[HSEsol] TaNi₄Ga(0 1 0) (C2/m, no. 12), 15.5 Å film: calculated band gap = 0.00 eV
[r²SCAN+rVV10] GeBiGaTe4 (R3m): calculated band gap = 0.00 eV
[hybrid DFT (HSE06)] MgAgBi (P4/nmm), (001) surface, 13.7 Å film: calculated band gap = 0.00 eV
[hybrid DFT (HSE06)] Hf₂Ti₃CN₄ (I4mm, no. 107): calculated band gap = 0.00 eV
[hybrid DFT (HSE06)] rock salt cobalt monocarbide: calculated band gap = 0.00 eV
[hybrid DFT (HSE06)] MgPtPd₄(0 1 0) (Cmmm, no. 65), 11.6 Å film: calculated band gap = 0.00 eV
[DFT (r2SCAN)] UPtAl(101̄0) (P6̄2m, no. 189), 17.8 Å film: calculated band gap = 0.00 eV [experimental value: bulk UPtAl (P-62m): band gap = 0 eV (a metal, no gap)]
[hybrid DFT (HSE06)] KLiCrO₄(1 0 0) (I4̄, no. 82), 13.8 Å film: calculated band gap = 4.52 eV
[PBEsol+DMFT] Mn₂V₂Cr₃Ru (Pmmm, no. 47): calculated band gap = 0.00 eV
[r²SCAN+rVV10] Ag2TaNbO6 (P4/mmm): calculated band gap = 2.11 eV
[DFT (r2SCAN)] MnSnSb₂O₈(0 1 0) (Cmmm, no. 65), 10.2 Å film (remark: not the ground state): calculated band gap = 0.00 eV
[DFT (r2SCAN)] Rh₃In(1 0 0) (I4/mmm, no. 139), 3.9 Å film: calculated band gap = 0.00 eV